SSb2Te2, free-standing 2D crystal; r2SCAN; IP 5.45 eV
NbVW2 (P2/m), Re substituting for W (next to 4 V and 4 W), 25% Re; AM05; electronic DOS in a window of about ±0.4 eV centered on the Fermi energy 0.642 states/eV per atom
ruthenarsenite (AsRu), (001) facet, slab thickness = 12.7 Å; LDA (remark: doubtful: it includes the strain energy of another functional's geometry); surface energy 1.89 J m-2
BN (Fmm2), sheet, 2 layers; optB88-vdW; IP 6.00 eV
Ni2TlS2 (I4/mmm), (101) surface, 7.1 Å film; r2SCAN; electronic DOS in a window of about ±0.2 eV centered on the Fermi energy 0.862 states/eV per atom
Ag2In3, (0001) thin film, ca. 12 Å thick, outermost indium exchanged for tin; LDA; workfunction 4.38 eV
CdSTe5Zn5 (P3m1, No. 156), In replacing Cd (In(Cd)), 1 out of 4; r2SCAN (remark: doubtful: the moment doesn't fit the electron count, so bands are partly filled on this k-mesh); net magnetic moment of the simulation cell (spin only) 0.778 μ_B; largest atomic spin magnetic moment 0.129 μ_B
ordered W0.5Mo0.5SSe (P-6m2, No. 187), neutral Mo-on-S antisite (Mo(S)), 24-atom supercell; HSE06@PBE; calculated largest energy gap near the Fermi level 0.765 eV; calculated energy gap between occupied and unoccupied states 0.765 eV; net magnetic moment of the simulation cell (spin only) 2 μ_B; largest atomic spin magnetic moment 1.598 μ_B; vs lab value: W0.5Mo0.5SSe (alloy, P63/mmc): optical gap = 1.74 eV (nanostructure, UV-Vis absorbance)
ordered Hf0.5Zr0.5O2 (P21/c, No. 14), (001) facet, slab thickness = 10.7 Å; HSE06@PBE; calculated minimum direct energy gap 5.416 eV
ordered Ge0.5Si0.5O2 (Cmmm, No. 65), (100) facet, slab thickness = 6.1 Å; PBEsol; CBM depth below vacuum 4.85 eV
ordered Sn0.5Si0.5O2 (Cmmm, No. 65); r2SCAN (remark: doubtful: it includes the strain energy of another functional's geometry); ΔHf -2.29 eV per atom
Hf7TiC4N4 (Pmm2), W substituting for Hf (site 5 of 5), 1 in 14; PBEsol; electronic DOS in a window of about ±0.4 eV centered on the Fermi energy 0.251 states/eV per atom
In2Ga3AlSb6 (P3m1), neutral Ga vacancy (site 2 of 3), 36-atom cell; PBE (remark: doubtful); net magnetic moment of the simulation cell (spin only) 0.919 μ_B
ordered NaGa0.5Al0.5O2 (Pc, No. 7), neutral vacancy on the O sublattice (V(O)) (site 4 of 4), 32-atom host supercell, chemical potentials taken from the elemental phases; PBEsol+D3 (remark: doubtful: it includes the strain energy of another functional's geometry); formation energy 4.41 eV
N4WZn3 (Pmn21, No. 31); PBEsol; directionally averaged hole effective mass (harmonic mean) 1.346 mₑ
zinc blende AlAs (F-43m, No. 216), (110) facet, slab thickness = 12.2 Å; PBEsol+D3(BJ); IP 5.27 eV; vs lab value: AlAs (F-43m): ionisation energy = 6 eV
TaNbN2 (P-3m1), (10-10) surface, 7.5 Å film; PBEsol; workfunction 4.30 eV
GaIn5Se6 (Cm, No. 8), free-standing 2D crystal, 1 layer thick; HSE06@PBE (remark: doubtful); CBM depth below vacuum 4.02 eV
Hf5N6Ti (P-3m1, No. 164); PBE; electronic DOS in a window of about ±0.4 eV centered on the Fermi energy 0.322 states/eV per atom; polycrystalline shear modulus in the Voigt-Reuss-Hill approximation 159.5 GPa; VRH-averaged elastic modulus E 397.3 GPa; elastic stiffness constant C11 458.9 GPa; elastic stiffness constant C12 141.3 GPa; elastic stiffness constant C13 179.4 GPa
B1 NZr; rev-vdW-DF2; volume 12.1 A^3/atom; vs lab value: volume = 11.99 Å³/atom (diffraction)
F2H2K2Mg (I4/mmm, No. 139); PBEsol; polycrystalline shear modulus in the Voigt-Reuss-Hill approximation 21.68 GPa; VRH-averaged elastic modulus E 53.66 GPa; elastic stiffness constant C11 80.53 GPa; elastic stiffness constant C12 20.02 GPa; elastic stiffness constant C13 16.92 GPa
orthorhombic CaCl2 (Pnnm), Br substituting for Cl, 1 in 16; PBEsol; energy of substitution 0.44 eV
PdAuSn8 (C222), (010) surface, 5.8 Å film; PBEsol; surface energy 0.39 J m-2
CHfNTi (R3m, No. 160), (11-20) facet, slab thickness = 7.9 Å; PBE; workfunction 3.29 eV
ordered PtGe0.5Si0.5 (Pmn21, No. 31), (100) facet, slab thickness = 3.6 Å; WC (remark: doubtful: it includes the strain energy of another functional's geometry); surface energy 1.12 J m-2
CoNiSn4 (P4/mmm); PBE; electronic DOS in a window of about ±0.4 eV centered on the Fermi energy 0.505 states/eV per atom
CrIr6MnSi8 (R3, No. 146); LDA; net magnetization 0.17 μB per atom
cubic BAs (F-43m), (110) surface, 11.9 Å film; PBE; surface energy 1.47 J m-2
As2GaIn2P (P3m1, No. 156); PBEsol; volume 25.4 A^3/atom
Al2O3 (R-3), neutral Al vacancy (site 2 of 3), 40-atom cell; SCAN; calculated largest energy gap near the Fermi level 6.344 eV; calculated energy gap between occupied and unoccupied states 0.017 eV; vs lab value: undoped Al2O3 (phase not stated): band gap = 8.8 eV
CIn (P63/mmc, No. 194), (0001) facet, slab thickness = 12.5 Å; PBEsol; electronic DOS in a window of about ±0.2 eV centered on the Fermi energy 0.345 states/eV per atom
B1 SSc, (001) facet, slab thickness = 15.4 Å; SevenNet-0 (machine-learned potential); surface energy 0.47 J m-2